{"formula": "VPSe", "sg": "#71", "xc": "MS0", "remark": "doubtful: it includes the strain energy of another functional's geometry", "formation enthalpy [eV atom⁻¹]": -0.54}
{"formula": "MgTiO3", "sg": "#87", "xc": "rigid-ion Morse (force field)", "remark": "without LO-TO splitting", "highest-frequency Γ mode without LO–TO splitting [cm-1]": 866, "lab value": "MgTiO3 (R-3): highest zone-centre phonon 714 cm⁻¹ (powder, 293 K, Raman spectroscopy)"}
{"formula": "NaMnAsO4", "sg": "#82", "xc": "r2SCAN", "net magnetization [μ_B/atom]": 0.71}
{"formula": "LaCuPb", "sg": "#186", "case": "+1.5% biaxial strain parallel to (10-10), zero out-of-plane strain", "xc": "HSE06", "density of electronic states g(E) within roughly 0.2 eV on either side of the Fermi level [states/eV per atom]": 0.144, "strain energy Es [meV atom⁻¹]": 4.919, "⟨σ∥⟩ (tension positive) [GPa]": 1.984}
{"formula": "Sb2O3", "sg": "P21/m", "case": "at 8 GPa", "xc": "rev-vdW-DF2", "remark": "doubtful", "harmonic mean of the directional hole effective masses [m_e]": 2.098}
{"formula": "ScNbNi4Al2", "sg": "P-6m2", "xc": "TM", "density of electronic states g(E) within roughly 0.2 eV on either side of the Fermi level [states/eV per atom]": 0.773}
{"formula": "Cd3SeTe2", "sg": "#119", "xc": "PBEsol", "mass density [g/cm3]": 5.782, "average distance from each atom to its closest neighbor [Å]": 2.734, "a-axis length [Å]": 4.507, "c [Å]": 18.98, "avg. NN distance at the Cd site (4 neighbors) [Å]": 2.755}
{"formula": "Tl2PbSe3", "sg": "#2", "case": "using the Tl2GeSe3 cell parameters", "xc": "PBEsol", "calculated bandgap [eV]": 0.00}
{"formula": "MoFe2B4", "sg": "#71", "case": "(001) biaxial strain, ε = -2%", "xc": "MACE-MPA-0 (machine-learned potential)", "atomic volume [Å³/atom]": 8.0, "lab value": "unstrained MoFe2B4 (Immm): volume 8.47 Å³/atom (diffraction)"}
{"formula": "Sc2Te3", "sg": "#70", "case": "(100) biaxial strain, ε = +0.5%", "xc": "MACE-MPA-0 (machine-learned potential)", "strain energy Es [meV atom⁻¹]": 0.325, "⟨σ∥⟩ (tension positive) [GPa]": 0.335}
{"formula": "CrPt5", "sg": "#65", "xc": "PBEsol", "calculated bandgap [eV]": 0.00}
{"formula": "TiGeO4", "sg": "I-4m2", "xc": "r2SCAN", "atomic volume [Å³/atom]": 11.0}